Calculated properties

formula & space group & system & functional & remark & result & lab value \\
\hline
Si2Sn & I41/amd & biaxial ε∥ = -1.5%, (001) plane & r2SCANh & doubtful & calculated smallest direct gap 0.748 eV & - \\
CaIn2PbBr6 & R3 & - & SevenNet-0 (machine-learned potential) & - & E_form -1.3 eV atom⁻¹ & - \\
ordered W0.5Mo0.5Pt & Cmmm & - & hybrid DFT (HSE06) & - & calculated band gap Eg 0.0 eV & - \\
As2Ga3In3N2P2 & P1 & - & PET-MAD-S 1.6 (machine-learned potential) & - & mean atomic volume 20 A^3/atom & - \\
LaScSe2 & R-3m & using the YScSe2 cell parameters & HISS & - & density of states within about 0.2 eV of the Fermi energy 0.398 states/eV per atom; average Fermi velocity 7.389 10⁵ m/s & - \\
PdY3Zn2 & P4/mmm & - & DFT (PBEsol) & - & lowest Γ-point phonon frequency excluding acoustic modes (imaginary reported as negative) 72.93 1/cm; basal-plane resistivity due to electron-phonon scattering at 300 K 35.15 micro-ohm cm; phonon-limited resistivity along the c axis at 300 K 71.12 micro-ohm cm; λep 0.419; mean free path le of conduction electrons at 300 K 3.957 nm & - \\
Au3Nb3V & P-6m2 & - & DFT (PBEsol) & not the ground state & density of states within about 0.4 eV of the Fermi energy 1.038 states/eV per atom; spin polarization near the Fermi level 6.41 %; maximum atom-resolved spin moment 1.333 μB & - \\
A15 V3Si & Pm-3n & -3% uniaxial strain along [110], other dimensions held & DFT (r2SCAN) & - & average nearest-neighbour interatomic distance 2.359 Å; shortest Si–neighbor distance in the first coordination shell 2.579 Å; maximum distance from Si to its first-shell neighbors 2.597 Å & - \\
Cu2HgSnS4 & I-42m & +2% uniaxial strain along [110], other dimensions held & vdW-DF & - & energy difference ΔE with respect to the unstrained lattice 2.458 meV per atom; tension-positive uniaxial stress 1.624 GPa & - \\
CsZnAs & P63/mmc & - & DFT (PBEsol) & without LO-TO splitting & ω_max(Γ) 233 1/cm & - \\
AgCu2O6ScY2 & C2 & - & hybrid DFT (HSE06) & doubtful: it includes the strain energy of another functional's geometry & mixing energy relative to Y2ScCu3O6 and Y2ScAg3O6 in the C2/m structure 13.67 meV per atom & - \\
Br3I2In4Tl & Imm2 & - & GAM & - & E_form -0.8 eV atom⁻¹ & - \\
MgPb3S5Sn & R3m & [0001] axis strained by -3.6%, remaining dimensions unchanged & rVV10 & - & calculated smallest direct gap 0.158 eV & - \\
HfCuSn & P63mc & - & MACE-MPA-0 (machine-learned potential) & - & lowest Γ-point phonon frequency excluding acoustic modes (imaginary reported as negative) 97.41 1/cm & - \\
B2Se6SnTi & R-3 & - & DFT (PBEsol) & without LO-TO splitting & ω_max(Γ) 705 1/cm & - \\
BaBi2Na4 & R-3m & - & hybrid DFT (HSE06) & - & calculated band gap Eg 0.6 eV & - \\
Cs2SbF5 & Cmcm & - & BEEF-vdW & doubtful: it includes the strain energy of another functional's geometry & E_form -2.8 eV atom⁻¹ & - \\
rock salt HfN & - & applied [110]–[001] shear of +3.6% & optB86b-vdW & - & density of states within about 0.2 eV of the Fermi energy 0.300 states/eV per atom; average Fermi velocity 10.78 10⁵ m/s; unscreened plasma energy averaged over polarisation directions 9.128 eV; direction-averaged resistivity scaling figure of merit (ρ0λ) 6.708 10⁻¹⁶ Ω m²; energy difference ΔE with respect to the unstrained lattice 5.039 meV per atom; shearing stress (τ) 3.954 GPa & HfN (Fm-3m): plasma energy = 7.3 eV (film, 295 K, Drude-Lorentz fit to published optical spectra) \\
GaIn3NSb3 & Pm & - & optB88-vdW & - & density of states within about 0.2 eV of the Fermi energy 0.311 states/eV per atom & - \\
Al2NOSc4Zr2 & I4/mmm & using the Sc4Zr2In2ON cell parameters & DFT (r2SCAN) & - & density of states within about 0.2 eV of the Fermi energy 0.679 states/eV per atom & - \\
BaO2Zn & Cmcm & under an applied pressure of 8 GPa & hybrid DFT (HSE06) & - & mean atomic volume 14 A^3/atom & BaO2Zn (P3121) at ambient pressure: volume = 16.84 Å³/atom (diffraction) \\
Ba3HfZr2O9 & P-3m1 & +3.38% shear strain between [0001] and [11-20] & DFT (PBEsol) & - & energy difference ΔE with respect to the unstrained lattice 5.788 meV per atom; shearing stress (τ) 3.777 GPa & - \\
B3N2P & I-4m2 & - & MS2 & doubtful & orientationally averaged effective hole mass (harmonic average) 0.318 m_e & - \\
Cs2F6KSb & Fm-3m & - & hybrid DFT (HSE06) & - & calculated smallest direct gap 5.478 eV & - \\